Simulation summary

Au$_{3}$In$_{2}$Sb (space group C2/m, No. 12) / PET-OMAD-S (machine-learned potential) (remark: without LO-TO splitting) / maximum zone-center phonon frequency (no LO-TO splitting) 137 cm-1
KLaHf$_{2}$O$_{6}$ (space group P4/mmm, No. 123) / MACE-MPA-0 (machine-learned potential) (remark: without LO-TO splitting) / maximum zone-center phonon frequency (no LO-TO splitting) 769 cm-1
GdN (space group Fm$\bar{3}$m, No. 225) / DFT-PBE (remark: without LO-TO splitting) / maximum zone-center phonon frequency (no LO-TO splitting) 127 cm-1
MnFeNi$_{6}$ (space group P4/mmm, No. 123) / PET-OMat-S (machine-learned potential) (remark: without LO-TO splitting) / maximum zone-center phonon frequency (no LO-TO splitting) 283 cm-1
Ta3NbS8, sheet, +1% biaxial strain in its plane / DFT-PBEsol (remark: without LO-TO splitting) / maximum zone-center phonon frequency (no LO-TO splitting) 388 cm-1
Sc3AlN4 (space group C2/m), -2.4% biaxial strain in the (001) plane / DFT (r2SCAN) (remark: without LO-TO splitting) / maximum zone-center phonon frequency (no LO-TO splitting) 713 cm-1
ordered In$_{0.5}$Ga$_{0.5}$AlO$_{3}$ (space group R3, No. 146) / MACE-MPA-0 (machine-learned potential) (remark: without LO-TO splitting) / maximum zone-center phonon frequency (no LO-TO splitting) 672 cm-1
Ag4PdNiSn2 (space group P-4m2) / PET-OMat-S (machine-learned potential) (remark: doubtful: it relaxed to a cell whose proportions differ from the given one's by over 8%; without LO-TO splitting) / maximum zone-center phonon frequency (no LO-TO splitting) 173 cm-1
SiO$_{2}$ (space group I4$_{1}$/amd, No. 141), -2.4% uniaxial strain along [100], other dimensions held / BKS (force field) (remark: without LO-TO splitting) / maximum zone-center phonon frequency (no LO-TO splitting) 1080 cm-1; vs expt.: unstrained SiO2 (rutile (stishovite), P42/mnm): highest zone-centre phonon = 967 cm⁻¹ (Raman scattering)
Ca$_{3}$PSb (space group Pmm2, No. 25), -2.25% biaxial strain in the (010) plane, other dimensions held / PET-MAD-S 1.6 (machine-learned potential) (remark: without LO-TO splitting) / maximum zone-center phonon frequency (no LO-TO splitting) 295 cm-1
brookite TiO2 (space group Pbca), +1.5% biaxial strain in the (100) plane / rigid-ion Morse (force field) (remark: without LO-TO splitting) / maximum zone-center phonon frequency (no LO-TO splitting) 841 cm-1; vs expt.: unstrained TiO2 (rutile, P42/mnm): highest zone-centre phonon = 826 cm⁻¹ (B2g, highest Raman-active mode)
ordered Mg$_{0.2}$Zn$_{0.8}$O (space group R$\bar{3}$m, No. 166) / rigid-ion Morse (force field) (remark: without LO-TO splitting) / maximum zone-center phonon frequency (no LO-TO splitting) 720 cm-1
Ca3SiSe (space group Imma), -1% biaxial strain in the (001) plane / MACE-MPA-0+D3(BJ) (machine-learned potential) (remark: without LO-TO splitting) / maximum zone-center phonon frequency (no LO-TO splitting) 246 cm-1
GaSbPAs (space group R3m, No. 160) / MACE-MPA-0 (machine-learned potential) (remark: without LO-TO splitting) / maximum zone-center phonon frequency (no LO-TO splitting) 299 cm-1
HgSiCSe, sheet, +6% biaxial strain in its plane / PET-OMAD-S (machine-learned potential) (remark: without LO-TO splitting) / maximum zone-center phonon frequency (no LO-TO splitting) 784 cm-1
Co$_{4}$BC (space group I422, No. 97) / PET-OMat-S (machine-learned potential) (remark: without LO-TO splitting) / maximum zone-center phonon frequency (no LO-TO splitting) 528 cm-1